At the DFT-PBEsol level, SrBF5 in Pmn21 shows a volume of 12 Å³ per atom.
According to r2SCAN+D3(BJ), C8H5IN2O6 in P-1 has a volume of 12 Å³ per atom.
According to MACE-MPA-0 (machine-learned potential), VIr2Zn in P4/mmm has a volume of 14 Å³ per atom.
At the MACE-MPA-0+D3(BJ) (machine-learned potential) level, H4Hg2N2BrCl in Pmm2 shows a volume of 16 Å³ per atom.
At the DFT-PBEsol level, CrWN2 in Cm shows a volume of 9 Å³ per atom.
According to PET-OMAD-S (machine-learned potential), HfRh5 in Cmmm (biaxially strained by +3% in the (100) plane) has a volume of 15 Å³ per atom.
According to DFT-PBEsol, Sc5Sb4S in Immm (-2.4% axial strain in the [010] direction) has a volume of 23 Å³ per atom.
According to DFT-HSE06, tellurium in R-3 has a volume of 38 Å³ per atom. In the lab, Te (P3121) shows a volume of 33.94 Å³/atom (diffraction).
At the PET-OMAD-S+D3(BJ) (machine-learned potential) level, Ta2SnO6 in C2/c (-2% axial strain in the [010] direction) shows a volume of 13 Å³ per atom. When unstrained Ta2SnO6 (Cc) is measured, the volume is 12.85 Å³/atom (diffraction).
According to optB86b-vdW, mercury telluride in P63/mmc (under 2 GPa) has a volume of 33 Å³ per atom. In the lab, HgTe (F-43m) at ambient pressure shows a volume of 34.01 Å³/atom (diffraction).
According to DFT-r2SCAN, V5Pd in C2/m (biaxially strained by -0.75% in the (001) plane) has a volume of 13 Å³ per atom.
At the DFT-PBEsol level, H4CrNBr3 in P63 shows a volume of 16 Å³ per atom.
According to DFT-PBEsol, Ag2ZnGa2S5 in Cm (biaxially strained by -0.5% in the (001) plane) has a volume of 20 Å³ per atom.
According to rVV10, C4H5IN2O in P-1 has a volume of 12 Å³ per atom. Experimentally, C4H5IN2O (P-1) has a volume of 12.42 Å³/atom (296 K, diffraction).
At the DFT-PBEsol level, CaMg6Pr in P-6m2 shows a volume of 26 Å³ per atom.
At the PET-OMat-S (machine-learned potential) level, La2Pd3Au4 in Fmmm (biaxially strained by -1% in the (100) plane) shows a volume of 20 Å³ per atom.